Computed values

Task: estimate the RS-DDH result for RbSeO4 (P-1).
Answer: computed lowest direct band-gap energy E_dir 7.544 eV

Q: What does GW (G0W0@r2SCAN) give for Te2SeSO8 (Cm) (+1% uniaxial strain along [010], other dimensions held)?
A: The computed lowest direct band-gap energy E_dir is 4.680 eV.

Q: What does DD-r2SCANH give for Zn2PN3 (Cmc21) (+2.4% uniaxial strain along [100])?
A: The computed lowest direct band-gap energy E_dir is 5.422 eV.

Task: estimate the LDA result for SrGe2Te3 (Immm).
Answer: computed lowest direct band-gap energy E_dir 0.900 eV

Q: What does WC give for a sheet of SbTeCl?
A: The computed lowest direct band-gap energy E_dir is 1.907 eV.

Task: estimate the TM result for C12H16NiO2S8 (P-1).
Answer: computed lowest direct band-gap energy E_dir 0.579 eV

Task: estimate the rSCAN result for Sc6SeTe8 (P3m1) (+2% biaxial strain in the (0001) plane).
Answer: computed lowest direct band-gap energy E_dir 1.255 eV

Task: estimate the PBEsol result for ferrocene (C10H10Fe) (P21/c) (at 4 GPa).
Answer: computed lowest direct band-gap energy E_dir 2.689 eV

Task: estimate the HISS+SOC result for C2H4N2Te2 (P21/c).
Answer: computed lowest direct band-gap energy E_dir 2.055 eV

Q: What does HSE06 give for magnesium acetylide (P42/mnm) (+1.6% biaxial strain in the (001) plane, other dimensions held)?
A: The computed lowest direct band-gap energy E_dir is 4.121 eV, the optical transition energy (median) is 8.353 eV, the E_strained − E_unstrained is 4.809 meV/atom and the mean in-plane stress σ∥ (positive = tensile) is 3.742 GPa.

Q: What does PBEsol give for fergusonite yttrium tantalate (C2/c)?
A: The computed lowest direct band-gap energy E_dir is 4.080 eV.
In experiments on it, the optical gap is 5.0 eV (single crystal, absorption edge from Tauc plots of polarized transmittance).

Task: estimate the GW (G0W0@r2SCAN) result for W2Mo2Se3Te5 (Cm) (at 4 GPa).
Answer: computed lowest direct band-gap energy E_dir 1.282 eV

Q: What does LDA give for scandium oxybromide (Pmmn)?
A: The computed lowest direct band-gap energy E_dir is 3.191 eV.

Task: estimate the MS2 result for W4S3Se5 (Pm) (-0.8% biaxial strain in the (001) plane).
Answer: computed lowest direct band-gap energy E_dir 1.333 eV

Task: estimate the GLLB-SC result for β-lead monoxide (+0.8% uniaxial strain along [001]).
Answer: computed lowest direct band-gap energy E_dir 4.300 eV
In the lab, unstrained PbO (P4/nmm) shows a smallest direct gap of 2.84 eV (300 K, optical absorption).

Task: estimate the r2SCAN result for SrCaY4O8 (Amm2).
Answer: computed lowest direct band-gap energy E_dir 3.724 eV

Q: What does BLYP give for platinum tetrafluoride (I41md) (+1.5% uniaxial strain along [110], other dimensions held)?
A: The computed lowest direct band-gap energy E_dir is 1.050 eV.

Task: estimate the r2SCAN result for Sn3PtS7Te (R3m) (+2% uniaxial strain along [0001]).
Answer: computed lowest direct band-gap energy E_dir 0.696 eV

Q: What does SCAN give for silver gold aluminum oxide (AgAuAl2O4) (P-6m2)?
A: The computed lowest direct band-gap energy E_dir is 1.892 eV.

Q: What does HSE06 give for Ga6AlP6Sb (R3m)?
A: The computed lowest direct band-gap energy E_dir is 0.675 eV.

Task: estimate the HSE06+D3(BJ) result for Te (Pnnm).
Answer: computed lowest direct band-gap energy E_dir 1.131 eV
Measurements on Te (P3121) find a band gap of 0.33 eV (0 K).

Q: What does MS2 give for Pb4SnSe3Te2 (I4mm) (+2% biaxial strain in the (001) plane, other dimensions held)?
A: The computed lowest direct band-gap energy E_dir is 0.534 eV.

Q: What does HSE06 give for strontium hafnium oxide (Sr4Hf3O10) (I4/mmm) (at 15 GPa)?
A: The computed lowest direct band-gap energy E_dir is 5.546 eV.

Q: What does r2SCAN+D3(BJ) give for dimorphite (tetraarsenic trisulfide) (at 0.5 GPa)?
A: The computed lowest direct band-gap energy E_dir is 2.066 eV.